With PBEsol, we obtain for Al4SbAs3 [P-43m] a V/N of 24.4 Å³/atom.
With PBEsol, we obtain for Sc4YN5 [R-3m] a V/N of 11.8 Å³/atom.
With PBE, we obtain for Hf3GeO8 [P-43m] a V/N of 10.8 Å³/atom.
Calculations on Nb3Si [Pm-3m] with LDA yield a V/N of 16.3 Å³/atom. Experimentally, it has a volume of 18.79 Å³/atom (diffraction).
With PET-MAD-S 1.6 (machine-learned potential), we obtain for Ba2Ti2N3F3 [Cm] a V/N of 14.5 Å³/atom.
With SevenNet-0 (machine-learned potential), we obtain for Mg2ZnO3 [I4/mmm] a V/N of 9.8 Å³/atom.
With PBE, we obtain for Sr2TiMoS6 [I4/m] a V/N of 21.3 Å³/atom.
With Stillinger-Weber (force field), we obtain for Cd6HgTe7 [R3m] (+3% [0001] uniaxial strain) a V/N of 34.4 Å³/atom.
Calculations on Sc2PCl [Fmmm] with LDA yield a V/N of 18.7 Å³/atom.
Calculations on Nb6AlSb [Pm-3] with PBE yield a V/N of 18.1 Å³/atom.
Calculations on ScInN2 [R-3m] with PBE yield a V/N of 12.2 Å³/atom.
With r2SCAN, we obtain for Li3PS4 [Pmn21] a V/N of 19.7 Å³/atom.